Compound	Symmetry	System	Method	Volume [Å3/atom]	lab value
tetragonal LiNa₂VSe₄	No. 121	-	r2SCAN	25.4	-
rhombohedral Hf₂V₃Rh	No. 166	-	PET-OMAD-S (machine-learned potential)	15.7	-
orthorhombic Hf₃PbO	No. 63	ε_biax = -1% in the (010) plane	r2SCAN	17.9	-
Ni2AgCu5	C2/m	-1% biaxial strain in the (010) plane	r2SCAN	11.8	-
GdI3O9	P21/c	-	r2SCAN	15.3	volume = 15.49 Å³/atom (diffraction)
tetragonal Cu₂GaAlS₄	No. 82	under uniaxial strain of +3% in the [110] direction	HSE06	19.0	-
rhombohedral Bi₈Te₃	No. 166	under 2 GPa	r2SCAN	34.1	-
trigonal VTi₂Si₃C₆	No. 156	-	r2SCAN	11.5	-
WC-type TaC	P-6m2	-	PBEsol	11.3	TaC (Fm-3m): volume = 11.04 Å³/atom (diffraction)
tetragonal YbBiO₄	No. 141	-	PET-OMat-S (machine-learned potential)	15.5	-
alpha-HgS	-	under 2 GPa	r2SCAN+D3(BJ)	22.6	HgS (P3221) at ambient pressure: volume = 23.55 Å³/atom (diffraction)
rhombohedral CoNi	No. 166	-	MEAM (force field)	11.0	-